## ZnCN2 (R-3m)
HSE results
calculated electronic band gap: 3.42 eV
measured: ZnCN2 (I-42d): band gap 4.32 eV (indirect gap)

## orthorhombic GaNi$_{2}$La$_{2}$ (Immm), constrained to the Y$_{2}$Ni$_{2}$Ga lattice
PBEsol+U results
calculated electronic band gap: 0.00 eV

## tetragonal Pt$_{3}$Mg$_{2}$Ca (P4/mmm), constrained to the CaMg$_{2}$Au$_{3}$ lattice
HSE12 results
calculated electronic band gap: 0.00 eV

## Ba2Co3S5 (Cmmm)
HSE results
remark: not the ground state
calculated electronic band gap: 0.00 eV

## monoclinic HfO2 (P21/c), -1.2% uniaxial strain along [100]
TASK results
calculated electronic band gap: 5.51 eV
measured: unstrained HfO2 (P21/c): band gap 5.9 eV

## triclinic Ge$_{3}$Se$_{4}$O$_{2}$ (P1), +1.2% (010) biaxial strain
MGGAC results
calculated electronic band gap: 2.21 eV

## monoclinic AlGa$_{2}$P$_{2}$As (Cm), -0.8% axial strain in the [100] direction
DD-PBE0 results
calculated electronic band gap: 1.98 eV

## cubic CuCdSb (F$\bar{4}$3m)
HSE12+SOC results
calculated electronic band gap: 0.00 eV